Computed values

With rev-vdW-DF2, we obtain for ScHfFe4 (F-43m) a density of states N(E) averaged over approximately E_F ± 0.2 eV of 0.823 states/eV per atom, a spin polarization near the Fermi level of 17.07 % and a maximum atom-resolved spin moment of 1.655 μ_B.

Calculations on monoclinic Mg3ZnS3Se (Pm) with PET-MAD-S 1.6+D3(BJ) (machine-learned potential) yield a cell volume per atom of 22.4 Å³ per atom.

Calculations on C54 TiSi2 (at 12 gigapascals) with WC yield a cell volume per atom of 13.0 Å³ per atom. In experiments on TiSi2 (Fddd) at ambient pressure, the volume is 14.14 Å³/atom (diffraction).

Calculations on delta-MoN (P63mc) ((0001) biaxial strain, ε = -2%) with PET-OMat-S (machine-learned potential) yield a cell volume per atom of 9.8 Å³ per atom. In the lab, unstrained MoN (P63mc) shows a volume of 10.01 Å³/atom (diffraction).

With PBE+D3(BJ), we obtain for In5GaSe5S (P3m1) (+3% uniaxial strain along [1-100], other dimensions held) a mean nearest-neighbour (NN) spacing of 2.624 Å, a shortest center-to-vertex distance in the Se coordination polyhedron of 2.552 Å and a distance from Se to its farthest first-shell neighbor of 2.670 Å.

Calculations on trigonal cadmium mercury telluride CdHg5Te6 (P31m) with Stillinger-Weber (force field) yield a C44 of 13.80 GPa, a polycrystalline Poisson's ratio ν (Hill average) of 0.339, a longitudinal sound velocity v_l (polycrystalline) of 2.852 km s⁻¹, a v_t (polycrystal) of 1.407 km s⁻¹ and an elastic Debye temperature θ_D of 145.6 K.

With r2SCAN+rVV10, we obtain for monoclinic ordered Bi2Se1.5Te1.5 (Pm) a calculated direct gap E_g,dir of 0.912 eV.

With Stillinger-Weber (force field), we obtain for trigonal Cd2HgS2Se (P3m1) ((0001) biaxial strain, ε = +1.6%) a cell volume per atom of 26.5 Å³ per atom.

Calculations on trigonal Cd4SSeTe2 (P3m1) with PBE yield a formation enthalpy of -0.51 eV/atom.

With SevenNet-l3i5 (machine-learned potential), we obtain for tetragonal strontium aluminum tin oxide SrAl2SnO6 (I-42m) a cell volume per atom of 10.6 Å³ per atom.

Calculations on tetragonal intermetallic NaPb3 (P4/mmm) with MACE-MPA-0 (machine-learned potential) (remark: doubtful) yield a bulk elastic modulus of 33 GPa.

Calculations on hexagonal molybdenum carbide MoC (P63/mmc) with PBE yield a cell volume per atom of 10.5 Å³ per atom.

Calculations on monoclinic niobium platinum sulfide NbPtS4 (P2/m) with PBE+D3(BJ) yield a cell volume per atom of 18.9 Å³ per atom.

Calculations on WSe3 (P6/mmm) with PBEsol yield a bulk elastic modulus of 62 GPa.

Calculations on CaAl2S4 (Fd-3m) with WC yield a directional harmonic mean hole mass ⟨1/m_h*⟩⁻¹ of 1.777 mₑ.

Calculations on orthorhombic barium hafnium titanium oxide Ba3HfTi2O9 (Amm2) (+2% axial strain along [001] at fixed cross-section) with rSCAN yield a calculated direct gap E_g,dir of 3.066 eV.

Calculations on tetragonal La2Mn2O3Se2 (I4/mmm) (ferromagnetically ordered) with PBEsol (remark: doubtful: it includes the strain energy of another functional's geometry) yield a formation enthalpy of -2.10 eV/atom.

With r2SCAN, we obtain for monoclinic ZrTi3Si3Ge (Pm) ((001) biaxial strain, ε = +2.4%) an a of 5.246 Å, a length of lattice vector b of 3.744 Å, a c of 7.127 Å, a density ρ of 4.998 g/cm^3, a mean nearest-neighbour (NN) spacing of 2.558 Å and a shortest center-to-vertex distance in the Ti coordination polyhedron of 2.585 Å.

With rev-vdW-DF2, we obtain for trigonal WTaSe3Te (P3m1) ((0001) biaxial strain, ε = +2.4%) a cell volume per atom of 23.3 Å³ per atom.

With PBE+D3, we obtain for monoclinic InAlAsP (Pm) a calculated E_g of 0.89 eV.

With GFN1-xTB (tight binding), we obtain for hexagonal nickel silicide NiSi (P63/mmc) a cell volume per atom of 14.2 Å³ per atom. In the lab, NiSi (Pnma) shows a volume of 12.09 Å³/atom (diffraction).

With PBEsol, we obtain for RuNiGeSi (P4mm) a ρ × λ parallel to the c axis of 16.80 10⁻¹⁶ Ω m².

Calculations on trigonal ordered Mg0.5Zn0.5O (P3m1) (+3% axial strain along [0001] at fixed cross-section) with PBEsol yield a lowest zone-centre optic mode frequency (negative when imaginary) of 129.2 cm-1 and a mean clamped-ion dielectric constant of 3.848.

With r2SCAN+D3(BJ)-ATM+SOC, we obtain for InS (Fm-3m) a cell volume per atom of 22.1 Å³ per atom. When InS (Pnnm) is measured, the volume is 23.29 Å³/atom (diffraction).